Calculations on C2H9N5S7 (space group P-1, No. 2) with r2SCAN meta-GGA (remark: doubtful) yield an average high-frequency dielectric constant of 4.646 and a long-wavelength index of refraction (isotropic average) of 2.155.

When Fe (Fm-3m) is measured, the volume is 11.58 Å³/atom (diffraction). Calculations on fcc Fe (space group Fm-3m) with MEAM (force field) yield a volume per atom of 11.8 Å3/atom.

With r2SCAN meta-GGA, we obtain for NiTeO (space group P4/nmm, No. 129) a density of states N(E) averaged over approximately EF ± 0.4 eV of 0.700 states/eV per atom.

Calculations on Al2ClBr5 (space group Pm) with r²SCANh yield a calculated E_gap of 5.13 eV.

Calculations on Al5S6 (space group C2/m, No. 12) (in the unit cell of Sc5S6) with OFR2 yield a density of states N(E) averaged over approximately EF ± 0.4 eV of 0.232 states/eV per atom.

Calculations on Hf5Ga2C3 (space group R-3m) (+1.6% biaxial strain in the (10-10) plane) with TM yield a density of states N(E) averaged over approximately EF ± 0.2 eV of 0.260 states/eV per atom.

In experiments on SnSe (α, Pnma), the Poisson's ratio is 0.22. With r²SCAN+rVV10, we obtain for SnSe (space group R-3m, No. 166) an elastic constant C33 of 23.62 GPa, an elastic constant C44 of 13.01 GPa and a ν (Hill average) of 0.245.

Calculations on C4H11NO2 (space group P21/c) (at 4.5 GPa) with CHGNet 0.3.0+D3(BJ) (machine-learned potential) yield a softest optical mode frequency at q = 0 (negative if unstable) of 44.29 cm-1.

With GGA-PBEsol, we obtain for Al2NiFe2B2 (space group Cmmm, No. 65) a ρ of 6.025 g/cm3, a mean NN distance of 2.105 Å, a lattice parameter a of 2.879 Å, a cell parameter along the b axis of 16.85 Å, a c-axis length of 2.795 Å and an average Fe-site bond length (6 nearest neighbors) of 2.116 Å.

With PBEsol+DMFT, we obtain for NiFe2Hf3 (space group I4/mmm, No. 139) (I4/mmm ordering, 56% unlike pairs) a calculated E_gap of 0.00 eV.

With v2-sregTM, we obtain for TiTaNbMo6 (space group P312) (-1.5% biaxial strain in the (0001) plane) a calculated E_gap of 0.00 eV.

Calculations on HfInNaF6 (space group P312, No. 149) (+2% equibiaxial strain in (10-10)) with HSE06 hybrid DFT yield a calculated smallest valence-to-conduction band gap at the same k-point of 5.684 eV, a strain-induced change in total energy of 0.776 meV/atom and an average of the two in-plane principal stresses (tension taken as positive) of 0.513 GPa.

With PET-OMAD-S (machine-learned potential), we obtain for AlInPAs (space group Pmm2, No. 25) (under 1.5 GPa pressure) a volume per atom of 23.5 Å3/atom.

Calculations on YCa3NP2 (space group Immm, No. 71) (uniaxial strain ∥ [001]: -0.75%) with r2SCAN meta-GGA yield a maximum first-shell bond length around nitrogen of 2.533 Å and an average transverse strain of 0.127 %.

Calculations on Al4Ga2InN7 (space group R3m, No. 160) with PET-MAD-S 1.6 (machine-learned potential) yield a modulus of rigidity (Hill average) of 106.5 GPa, a Young's modulus (Voigt–Reuss–Hill average) of 268.4 GPa, an elastic constant C11 of 358.5 GPa, an elastic constant C12 of 109.0 GPa, an elastic constant C13 of 81.19 GPa and an elastic constant C33 of 419.5 GPa.

Calculations on InAgSe2 (space group R-3m, No. 166) (uniaxially strained by +2% along [11-20], zero transverse strain) with GGA-PBEsol yield a density of states N(E) averaged over approximately EF ± 0.2 eV of 0.373 states/eV per atom, a mean magnitude of the group velocity on the Fermi surface of 4.626 10⁵ m/s, a strain-induced change in total energy of 2.566 meV/atom and a longitudinal stress in uniaxial tension (+) or compression (−) of 2.119 GPa.